First-principles data

Si6CGe5 (Cm, monoclinic) was studied in GGA-PBE, where its volumetric mass density equals 3.824 g/cm3, its average distance from each atom to its closest neighbor equals 2.262 Å, its lattice constant a equals 16.60 Å, its cell parameter along the b axis equals 3.808 Å, its c-axis length equals 7.673 Å and its angle β between the conventional lattice vectors a and c equals 103.1 deg.
The (001) face of CoB (Pnma, orthorhombic) (3.9 Å film) was studied in r²SCAN (remark: doubtful: it includes the strain energy of another functional's geometry), where its surface energy σ equals 3.28 J/m2.
Within r2SCAN+D4, delafossite LaCuO2 (R-3m) is found to have an average volume per atom of 18.0 Å³ per atom. Measurements on it find a volume of 18.10 Å³/atom (diffraction).
Within GGA-PBE, the (100) face of D022 VAl3 (I4/mmm, tetragonal) (7.5 Å film) is found to have a N(E) within ~0.2 eV of EF of 0.815 states/eV per atom.